Simulation summary

| Compound | Space group | Case | Method | Remark | Result | experiment |
|---|---|---|---|---|---|---|
| Al$_4$As$_5$Ga$_2$P | P3m1 | - | DFT-PBEsol | - | polycrystalline shear modulus in the Voigt-Reuss-Hill approximation 40.48 GPa; polycrystalline Young's modulus (Hill) 102.6 GPa; elastic tensor component C$_{11}$ 133.5 GPa; elastic tensor component C$_{12}$ 50.16 GPa; elastic tensor component C$_{13}$ 35.40 GPa | - |
| Na-In compound NaIn$_3$ | Pm$\bar{3}$m | - | DFT-PBEsol | - | V/N 24.7 A^3/atom | - |
| In-Zr-Sc-Sn compound InZrSc$_5$Sn | Amm2 | - | MACE-MPA-0 (machine-learned potential) | - | incompressibility 65 GPa | - |
| Ti-Rh-Ga-Al compound Ti$_2$Rh$_2$GaAl | P$\bar{6}$m2 | - | LAK | - | near-Fermi-level density of states (DOS, window half-width ≈ 0.2 eV) 0.592 states/eV per atom | - |
| PdIn | Pm-3m | - | RPA@r2SCAN | - | ΔH$_f$ -0.61 eV atom⁻¹ | formation enthalpy = -122.8 kJ/mol (powder, 320 K, liquid-tin solution calorimetry) |
| C12H16Cl2AuN4O2 | P-1 | +1.6% biaxial strain in the (001) plane | GAM | doubtful: the average over energy may be far from the value at the Fermi level itself, and can even change the other way | near-Fermi-level density of states (DOS, window half-width ≈ 0.4 eV) 0.074 states/eV per atom | - |
| lanthanum indium mercury telluride LaInHgTe$_3$ | Cmcm | - | r2SCANh | - | calculated E$_g$ 1.13 eV | - |
| carbon diselenide (CSe$_2$) | P4$_2$/mnm | - | rVV10 | - | V/N 29.4 A^3/atom | - |
| delafossite CuLaO$_2$ | R$\bar{3}$m | +1.6% biaxial strain parallel to (10$\bar{1}$0) | PET-OMat-S (machine-learned potential) | - | V/N 18.6 A^3/atom | unstrained CuLaO2 (R-3m): volume = 18.10 Å³/atom (diffraction) |
| zirconium dodecaboride (ZrB$_{12}$) | Fm$\bar{3}$m | - | r2SCAN-L | - | near-Fermi-level density of states (DOS, window half-width ≈ 0.4 eV) 0.101 states/eV per atom | - |
| Zr-Os-Ru compound Zr$_8$OsRu | P$\bar{1}$ | - | DFT-HSE06 | - | V/N 20.7 A^3/atom | - |
| BaGe$_3$Te$_4$ | Pm | - | DFT-PBEsol | - | V/N 29.9 A^3/atom | - |
| CrPtPd6 | P4/mmm | - | HSE03 | - | V/N 15.0 A^3/atom | - |
| CoRuAl | I4mm | - | DFT-PBEsol | - | ΔH$_f$ -0.26 eV atom⁻¹ | - |
| magnesium zinc sulfide MgZnS$_2$ | Pmc2$_1$ | - | DFT-HSE06 | - | calculated minimum vertical band gap 3.866 eV; harmonic average of the effective mass of holes over crystal directions 0.589 m_e | - |
| Ta-W-Nb compound TaW$_5$Nb | Fmm2 | - | DFT-r2SCAN | - | V/N 16.4 A^3/atom | - |
| W3Si2 | P4/mbm | - | DFT-r2SCAN | - | elastic tensor component C$_{33}$ 350.2 GPa; elastic tensor component C$_{44}$ 169.6 GPa; isotropic Poisson ratio (VRH) 0.338; longitudinal sound velocity v$_l$ (polycrystalline) 5.330 km/s; polycrystalline shear wave velocity 2.636 km/s; Debye temperature derived from elastic moduli 363.2 K | - |
| Fe-Pt-In compound FePt$_{12}$In$_3$ | P4/mmm | - | DFT-HSE06 | - | net magnetic moment μ 0.45 Bohr magnetons per atom | - |
| MgSnP2O8 | C2/m | -1% biaxial strain in the (010) plane | B3PW91 | - | calculated E$_g$ 5.19 eV | - |
| cesium rubidium fluoride CsRbF$_4$ | I4$_1$/amd | - | DFT-r2SCAN | - | ρ$_{calc}$ 4.231 g/cm^3; mean nearest-neighbour distance 2.245 Å; cell parameter a 7.993 Å; c 14.47 Å | - |
| Nb-Mo-Pt-Al compound NbMo$_2$Pt$_2$Al$_4$ | C222 | under an applied pressure of 4 GPa | HSE12s+SOC | - | near-Fermi-level density of states (DOS, window half-width ≈ 0.2 eV) 0.559 states/eV per atom | - |
| germanium monosulfide (GeS) | P2$_1$/m | - | r2SCAN+rVV10 | - | cell parameter a 4.479 Å; b-axis lattice constant 3.634 Å; c 5.636 Å; ρ$_{calc}$ 4.055 g/cm^3; mean nearest-neighbour distance 2.404 Å; β (conventional cell) 110.8 ° | GeS (amorphous): density = 3.31 g/cm³ |
| GeO$_3$Sn$_2$ | C2/c | - | DFT-r2SCAN | - | V/N 15.8 A^3/atom | - |
| LaO$_6$PtSb | P312 | - | DFT-PBEsol | doubtful | harmonic average of the effective mass of holes over crystal directions 2.341 m_e | - |
| C$_2$PbSi$_9$ | P3m1 | - | r2SCAN+rVV10 | - | near-Fermi-level density of states (DOS, window half-width ≈ 0.4 eV) 0.146 states/eV per atom | - |
| Al$_2$BGaInP$_5$ | Cm | - | DFT-HSE06 | - | ΔH$_f$ -0.41 eV atom⁻¹ | - |
| SSnTe | P3m1 | - | r2SCAN+D3(BJ) | doubtful | c 18.98 Å | - |
| B20 PtAl | P213 | - | PBEsol+SOC | - | V/N 14.4 A^3/atom | - |
| W-Al compound WAl$_5$ | R32 | -1% biaxial strain parallel to (10$\bar{1}$0) | OFR2 | - | V/N 14.8 A^3/atom | - |
| In$_2$Sb$_2$Se$_3$Te$_3$ | P2/m | - | rVV10 | without LO-TO splitting | ω$_{max}$(Γ) 174 1/cm | - |
| C$_6$H$_4$F$_8$N$_2$O$_6$ | P$\bar{1}$ | -0.8% biaxial strain parallel to (100) | HSE06+D3 | - | calculated minimum vertical band gap 6.367 eV; total energy per atom referenced to zero strain 0.392 meV/atom; avg. in-plane stress (+ = tension) -0.222 GPa | - |
| BiGaSe$_2$Te | P3m1 | -0.8% biaxial strain parallel to (0001) | r2SCAN+D3(BJ) | - | cell parameter a 3.932 Å; c 9.923 Å; ρ$_{calc}$ 7.051 g/cm^3; mean nearest-neighbour distance 2.772 Å; min. Ga–1NN distance 2.568 Å; maximum distance from Ga to its first-shell neighbors 2.789 Å | - |